Computed values

cubic Laves phase SrPd2 (Fd-3m, #227)
functional: DFT (r2SCAN)
formation energy: -0.66 eV per atom

MnGa2Se4 (I-4)
functional: r2SCAN+rVV10
formation energy: -0.77 eV per atom

NaSrSb (Pnma, #62)
functional: hybrid DFT (HSE06)
formation energy: -0.95 eV per atom

BaSmCo2O5 (Pmmm)
functional: DFT (r2SCAN)
formation energy: -2.32 eV per atom

Cu3VSe4 (P-43m)
functional: DFT (r2SCAN)
formation energy: -0.58 eV per atom

InGa3Te4 (R3m, #160)
functional: HSE06+D3
formation energy: -0.38 eV per atom

ZrCoP2 (P4/nmm, #129)
functional: DFT (r2SCAN)
formation energy: -0.97 eV per atom

Y2TiGeO7 (Cm)
functional: DFT (r2SCAN)
formation energy: -3.23 eV per atom

TmAg2SbS4 (C2, #5)
functional: r2SCAN+rVV10
formation energy: -0.88 eV per atom

Ba2PtIrN2 (Pmmm, #47)
functional: DFT (r2SCAN)
formation energy: -0.72 eV per atom

LaNi5H3 (P6mm, #183)
functional: DFT (r2SCAN)
formation energy: -0.20 eV per atom

La2BePdO6 (R-3, #148)
functional: DFT (r2SCAN)
formation energy: -2.54 eV per atom

RhPt3Al3Si (R3, #146)
functional: DFT (r2SCAN)
formation energy: -0.98 eV per atom

Rb4Hg3Sn3F18 (C2/m)
functional: r2SCAN+rVV10
formation energy: -2.64 eV per atom

Pt3Ga (P4/mbm)
functional: DFT (r2SCAN)
formation energy: -0.48 eV per atom
measured: Pt3Ga (Pm-3m): formation enthalpy -165 kJ/mol (powder, direct synthesis calorimetry at 1373 K)

Na5O2Cl (R3m, #160)
functional: r2SCAN+rVV10
formation energy: -1.48 eV per atom